Computed values

| crystal | space group | system | lab value | functional | result |
|---|---|---|---|---|---|
| ordered Cs₀.₅Rb₀.₅CaBi | P4mm | - | - | r2SCAN | computed band gap 1.41 eV |
| indium gallium zinc oxide (InGaZnO₄) | R3m | +3% biaxial strain in (112̄0), no Poisson relaxation | unstrained InGaZnO4 (R-3m): electron mass 0.2 m_e (Seebeck coefficient against carrier density) | r²SCAN+D4 | me* 0.20 m_0 |